Crystal	Symmetry	System	Method	Remark	Result	experiment
cobalt zinc oxide CoZn4O5	P3m1	-	PBE+U	-	unit cell dimension a 3.286 angstrom; lattice parameter c 26.49 angstrom	-
PdNi	P-6m2	+1.5% biaxial strain in the (10-10) plane	SevenNet-l3i5 (machine-learned potential)	-	energy difference ΔE with respect to the unstrained lattice 4.557 meV atom⁻¹; average of the two in-plane principal stresses (tension taken as positive) 3.574 GPa	-
silicon carbide	P3m1	+3.38% shear strain between [0001] and [1-100]	GW (G0W0 from PBEsol)	-	calculated band gap 2.39 eV	unstrained SiC (6H, P63mc): band gap 3.05 eV
Ti5SnN6	C2/m	+4.5% biaxial strain in the (001) plane, other dimensions held	PET-MAD-S 1.6 (machine-learned potential)	-	energy difference ΔE with respect to the unstrained lattice 69.83 meV atom⁻¹; average of the two in-plane principal stresses (tension taken as positive) 22.48 GPa	-
L10 AuCu	P4/mmm	-0.5% biaxial strain in the (001) plane	DFT (LDA)	-	atomic volume 13.8 Å³/atom	unstrained AuCu (P4/mmm): volume 14.39 Å³/atom (diffraction)
Al2SeS	P-6m2	-	PBE+D3(BJ)	-	wavenumber of the lowest-lying optical phonon at the Brillouin zone centre (negative if imaginary) 23.78 cm^-1; relative permittivity ε_r (electronic contribution, averaged over directions) 6.363	-
SnO2	P42/nmc	-	GW (G0W0 from PBE)	-	calculated direct band gap 2.051 eV	SnO2 (rutile, P42/mnm): band gap 3.5 eV
B1 tantalum carbide	-	-	PET-MAD-S 1.6 (machine-learned potential)	-	atomic volume 11.1 Å³/atom	volume 11.04 Å³/atom (diffraction)
tin disulfide	-	two-dimensional crystal	DFT-PBE	-	conduction band minimum below the vacuum level 5.65 eV	-
La5Sn3	P63/mcm	-	DFT-r2SCAN	-	calculated density 6.290 g/cm^3; average nearest-neighbor distance 3.305 angstrom; unit cell dimension a 9.515 angstrom; lattice parameter c 7.074 angstrom; average distance from the Sn site to its 11 nearest neighbors 3.589 angstrom	-
PbBe4SSe4	Imm2	-	DFT-PBEsol	-	calculated band gap 0.45 eV	-
intermetallic FeCo	Pm-3m	on the lattice of TiCo	DFT-PBE	-	net magnetic moment μ 2.35 Bohr magnetons per atom	unstrained FeCo (CuZn type, Pm-3m): saturation moment per atom 2.35 μB (0 K, ordered state)
InGaAsP	Cm	-	HSE03	doubtful: it includes the strain energy of another functional's geometry	energy relative to the Pmc21 ordering 11.56 meV atom⁻¹	-
Mn2SbNbO6	Cmcm	-	PBE+U	-	formation energy from the elements -2.30 eV per atom	-
gamma-copper(I) iodide	-	-	GFN1-xTB (tight binding)	-	atomic volume 29.7 Å³/atom	volume 29.08 Å³/atom (diffraction)
Zn6SeTe5	P3m1	-1% uniaxial strain along [1-100]	DFT-PBEsol	-	electron effective mass m* 0.11 m_e	-
magnesium cadmium zinc sulfide MgCd2ZnS4	P3m1	-	DFT-PBEsol	-	atomic volume 22.8 Å³/atom	-
1T-niobium ditelluride	P-3m1	-	vdW-DF-cx	-	calculated band gap 0.00 eV	NbTe2 (C2/m): band gap 0 eV (a metal, no gap)
SnWS2Se2	P-6m2	-	PBE+D3(BJ)	-	calculated density 7.001 g/cm^3; average nearest-neighbor distance 2.609 angstrom; unit cell dimension a 3.307 angstrom; lattice parameter c 13.14 angstrom; average distance from the Sn site to its 6 nearest neighbors 2.775 angstrom	-
fcc nickel	-	at 6 GPa	DFT-PBE	-	net magnetic moment μ 0.61 Bohr magnetons per atom	Ni (Fm-3m) at ambient pressure: saturation moment per atom 0.6 μB (bulk)
SnSSe	P63mc	on the lattice of WSSe	PBE+D3(BJ)	without LO-TO splitting	top zone-centre optical mode 277 cm^-1	-
magnesium zinc oxide Mg2Zn3O5	Imm2	-	optB88-vdW	-	electron effective mass m* 0.25 m_e	-
intermetallic NiAgAl2	R3m	+1.5% biaxial strain in the (0001) plane	EAM (force field)	doubtful: it relaxed to a cell whose proportions differ from the given one's by over 8%	atomic volume 15.7 Å³/atom	-
Al2SbAs	P-4m2	-	DFT-PBEsol	-	atomic volume 26.0 Å³/atom	-